Simulation summary

* WTeO3Se3 (Cmm2, #35), at 1 GPa: DFT-LDA density of states within about 0.2 eV of the Fermi level 0.614 states/eV per atom
* BiSbSeTe2, 2D form, uniaxial ΔL/L0 = +3.2% along the in-plane direction orthogonal to a shortest lattice vector: r2SCAN meta-GGA computed band gap 0.72 eV
* La4Ni3O10 (I4/mmm), +0.5% uniaxial strain along [001]: DFT (PBEsol) volume 11.7 Å³/atom [measured: unstrained La4Ni3O10 (Cmce): volume 12.16 Å³/atom (diffraction)]
* FePtNi2 (R-3m, #166): DFT (PBE) computed band gap 0.00 eV
* HfTa2WC4 (R3m): AM05 density of states within about 0.4 eV of the Fermi level 0.309 states/eV per atom
* SiTe3S (Cm, #8): optB88-vdW density of states within about 0.2 eV of the Fermi level 0.309 states/eV per atom
* In2STe2 (R3m, #160): PBE+D3(BJ) density of states at the Fermi level 0.332 states/eV per atom
* Pb2TiTaO6 (P4/mmm, #123), +1.6% strain along [110], no Poisson relaxation: DFT (PBE) mean distance to the nearest neighbour 2.167 Å, shortest distance from Ti to its first shell of neighbours 2.033 Å, longest distance from Ti to its first shell of neighbours 2.034 Å
* BaSrZr2O6 (Amm2, #38): r2SCAN meta-GGA (remark: doubtful: this method may have relaxed the cell to another structure than the given one) computed smallest direct gap 4.076 eV
* HfPdTe4 (P2/m, #10): r2SCAN meta-GGA (remark: doubtful: it includes the strain energy of another functional's geometry) formation energy -0.56 eV/atom
* hafnium titanate (HfTiO4) (Cmmm, #65): MACE-MPA-0 (machine-learned potential) (remark: without LO-TO splitting) highest zone-center phonon 758 cm-1
* HfSn2GeO8 (Pmmm, #47): PBE0@PBE computed smallest direct gap 3.757 eV
* LaYHf2O7 (Imma), +1% biaxial strain in the (100) plane: r2SCAN meta-GGA computed smallest direct gap 4.343 eV
* In3AsSb2 (Imm2, #44): DFT (PBEsol) lowest optical phonon at the zone centre (negative if imaginary) 39.48 cm⁻¹
* ZnHg3SeTe3 (P4/mmm, #123): DFT (PBEsol) formation energy -0.07 eV/atom
* La2ScNb (Pmm2, #25): DFT (PBE) density of states within about 0.2 eV of the Fermi level 1.318 states/eV per atom
* half-Heusler ErNiSb: PET-OMat-S (machine-learned potential) volume 20.9 Å³/atom [measured: volume 20.55 Å³/atom (diffraction)]
* Fe2PtPd3Ni2 (Amm2): DFT (PBEsol) density of states within about 0.2 eV of the Fermi level 0.830 states/eV per atom, spin polarisation near the Fermi level -60.64 %, largest spin moment on one atom 3.100 μB
* cuprous fluoride (CuF) (I4/mmm, #139): LAK density of states within about 0.2 eV of the Fermi level 0.426 states/eV per atom, mean Fermi velocity 1.966 10⁵ m/s, spin polarisation near the Fermi level -66.13 %, largest spin moment on one atom 0.066 μB
* Co4GeTi (P-6m2, #187): optB86b-vdW density of states within about 0.2 eV of the Fermi level 1.070 states/eV per atom, largest spin moment on one atom 0.000 μB
* CoNiSi4 (R-3m, #166), uniaxially strained by +1.5% along [0001]: r2SCAN meta-GGA density of states within about 0.2 eV of the Fermi level 0.171 states/eV per atom
* PbSi7 (I-42m, #121): PET-MAD-S 1.6 (machine-learned potential) shear modulus (Hill average) 44.88 GPa, Young's modulus (Hill average) 112.4 GPa, elastic constant C11 119.9 GPa, elastic constant C12 52.92 GPa, elastic constant C13 54.09 GPa, elastic constant C33 118.8 GPa
* hcp aluminium: AM05 density of states within about 0.2 eV of the Fermi level 0.407 states/eV per atom, mean Fermi velocity 15.06 10⁵ m/s
* wurtzite indium(III) antimonide (P63mc, #186): PBE+D3(BJ) volume 35.4 Å³/atom [measured: InSb (F-43m): volume 33.85 Å³/atom (diffraction)]